[r2SCAN] Ti3Ru4Pt2Al3 (P-3m1) (remark: doubtful: the average over energy may be far from the value at the Fermi level itself, and can even change the other way): density of states within about 0.4 eV of the Fermi energy = 0.427 states/eV per atom
[r2SCAN+SOC] CrRhGa (P3m1, No. 156): density of states within about 0.2 eV of the Fermi energy = 0.606 states/eV per atom, largest single-site spin moment (m_max) = 3.396 Bohr magnetons, highest atom-resolved orbital moment m_L in absolute value = 0.012 Bohr magnetons
[HSE06] CSi₅ (R32, No. 155): volume per atom = 16.1 Å³ per atom
[HSE06] Cs₂NaBiBr₆ (Fm-3m, No. 225): calculated VBM–CBM gap = 3.90 eV
[PBEsol] Ca₂PtAu (Amm2, No. 38), +2.4% uniaxial strain along [100] (remark: doubtful): E_strained − E_unstrained = 2.327 meV per atom
[HSE12s] Ru: density of states within about 0.2 eV of the Fermi energy = 0.590 states/eV per atom, energy relative to fcc = -155.0 meV per atom
[PBEsol] WReSeS₃, nanosheet, -2% uniaxial strain along a shortest lattice vector (remark: doubtful): work function φ = 4.25 eV
[PBEsol] PrRhSi (P4/nmm, No. 129): volume per atom = 19.0 Å³ per atom
[LDA] MgZnGeSiAs₄ (I-4, No. 82), -1.2% uniaxial strain along [110]: calculated VBM–CBM gap = 0.80 eV
[PET-OMAD-S+D3(BJ) (machine-learned potential)] B₇N₃P₃As (Imm2, No. 44), +2.4% uniaxial strain along [001]: E_strained − E_unstrained = 6.657 meV per atom, tension-positive uniaxial stress = 9.600 GPa
[PBEsol+SOC] Ni₂TaAl (P4/mmm, No. 123): density of states within about 0.2 eV of the Fermi energy = 0.661 states/eV per atom
[GAM] Cu₂HgSnS₄ (I-42m, No. 121), -4.5% uniaxial strain along [100]: E_strained − E_unstrained = 5.836 meV per atom, tension-positive uniaxial stress = -1.707 GPa
[HSE06] H₈Co₃P₂O₁₂ (P2₁/c, No. 14): density = 3.316 g/cm3, mean nearest-neighbor separation = 1.332 angstrom, cell length a = 9.191 angstrom, b = 4.630 angstrom, c = 10.50 angstrom, angle β between the conventional lattice vectors a and c = 100.5 deg
[PBEsol+D3(BJ)] Mg₂SiGeP₂As₂ (C2, No. 5), C2 order with 50% unlike pairs (remark: doubtful: it includes the strain energy of another functional's geometry): energy difference ΔE with respect to the C2 arrangement having 67% dissimilar-atom pairs = 1.182 meV per atom
[HSE06] CsPdO₆Br (P312, No. 149), +2.25% biaxial strain in the (11-20) plane: cell length a = 5.051 angstrom, c = 6.991 angstrom, density = 4.542 g/cm3, mean nearest-neighbor separation = 1.956 angstrom, minimum first-shell coordination distance d_min of Pd = 1.978 angstrom, first-shell Pd bond distance (max.) = 1.996 angstrom
[HSE06] PbO₂ (Pnma, No. 62), +2% uniaxial strain along [010] (remark: doubtful): calculated VBM–CBM gap = 0.36 eV; vs experimental value: unstrained PbO2 (β, P42/mnm): optical gap 1.7 eV
[HSE06] Ba₂ZnAsSb (Cmc2₁, No. 36): volume per atom = 34.6 Å³ per atom
[r2SCAN] Tl₂CrF₆ (P-3m1, No. 164): spin polarization around the Fermi energy = 100 %, largest single-site spin moment (m_max) = 1.874 Bohr magnetons
[r2SCAN] USi₃ (Pm-3m, No. 221): volume per atom = 16.1 Å³ per atom; vs experimental value: volume 16.44 Å³/atom (diffraction)
[DD-r2SCANH] C7H5Br2NO2 (P-1), -1% uniaxial strain along [001]: calculated direct gap E_g,dir = 5.083 eV
[PBEsol] DyHgPb (F-43m, No. 216): lowest zone-center optical phonon frequency (negative if imaginary) = 90.95 cm⁻¹
[rev-vdW-DF2] PrBr3 (Cmcm): largest single-site spin moment (m_max) = 1.941 Bohr magnetons
[r2SCAN] 4H-Ag, -3% uniaxial strain along [0001], other dimensions held: calculated VBM–CBM gap = 0.00 eV; vs experimental value: unstrained Ag (phase not stated): band gap 0 eV (a metal, no gap)
[BEEF-vdW] Y2CoPdC (P4/mmm), +2% biaxial strain in the (001) plane: density of states within about 0.2 eV of the Fermi energy = 0.501 states/eV per atom, E_strained − E_unstrained = 10.50 meV per atom, average in-plane normal stress (+ tensile, − compressive) = 4.571 GPa